Calculated properties

Na8HgTe4 (P4/mmm)
functional: r2SCAN+rVV10
ρ: 3.78 g/cm³
E_compound − E_competing phases: 27 meV atom⁻¹
crystal binding energy relative to isolated atoms: 2.52 eV per atom

hexagonal GeO2
functional: hybrid DFT (HSE06)
formation energy from the elements: -1.68 eV per atom
measured: formation enthalpy = -550 kJ/mol, or -1.9 eV/atom (298 K, thermochemical tables)

ordered ZnZr0.5Ti1.5O5 (Pbcm)
functional: DFT (r2SCAN)
ρ: 4.56 g/cm³
crystal binding energy relative to isolated atoms: 6.14 eV per atom

TaSe3 (P21/m)
functional: r2SCAN+D4
G-modulus: 26 GPa
Young modulus: 64 GPa

Ti2NbWC4 (I-4m2)
functional: DFT (r2SCAN)
G-modulus: 226 GPa
Young modulus: 546 GPa

Li7AlNb2O10 (P2/c)
functional: DFT (r2SCAN)
net magnetization: 0.00 μB per atom

Pd13Be11Ga2 (Cmmm)
functional: DFT (PBEsol)
net magnetization: 0.00 μB per atom

Ta5S (P4/nmm)
functional: r2SCAN+rVV10
calculated E_gap: 0.00 eV